formula  space group  functional  bulk modulus [GPa]  experiment
LaAg5Cd7  Imm2  r2SCAN+rVV10  81  -
Be35FeSe36  P1  r2SCAN  52  -
Sc3Bi2Se  P63/mmc  r2SCAN+rVV10  70  -
MnV2O5  Cmcm  r2SCAN+U+rVV10  171  -
Er2Al  Pnma  r2SCAN  61  -
Bi12SiO20  I23  r2SCAN  63  bulk modulus = 63 GPa (powder, synchrotron X-ray diffraction under pressure)
Sb4Te2Se  R-3m  r2SCAN  24  -
BaRh2B2  I4/mmm  r2SCAN  98  -
Bi3SbS6  P2_1/m  r2SCAN+rVV10  34  -
Ni3Sn4  C2/m  PBEsol  116  -
Ti6N5  C2/m  r2SCAN  259  -
NdCu3Ga4O12  Im-3  r2SCAN+U  218  -
neodymium ferroborate  R32  r2SCAN+U  178  -
MgAl10O16  R3m  r2SCAN+rVV10  211  -
K2Ga3  I4/mmm  r2SCAN+rVV10  28  -
InZr3N2  P63/mmc  r2SCAN  169  -